{"compound": "ZrGeO4", "space_group": "I4_1/amd, #141", "measured": "ZrGeO4 (I41/a): volume = 10.41 Å³/atom (diffraction)", "method": "DFT (PBEsol)", "cell volume per atom [Å³/atom]": 11.7}
{"compound": "LuNbO4", "space_group": "P21/c", "method": "RS-DDH", "calculated lowest direct bandgap [eV]": 3.900}
{"compound": "Rb3AuCl2", "space_group": "I4/mmm", "method": "AM05", "cell volume per atom [Å³/atom]": 39.0}
{"compound": "TeO2", "space_group": "C2/c, #15", "measured": "TeO2 (paratellurite, P41212): density = 6 g/cm³ (293 K)", "method": "rVV10", "lattice parameter a [Å]": 7.193, "unit-cell parameter b [Å]": 5.064, "unit cell dimension c [Å]": 5.414, "D_calc [g/cc]": 5.487, "mean nearest-neighbor separation [Å]": 1.963, "cell angle beta (conventional cell) [°]": 101.6}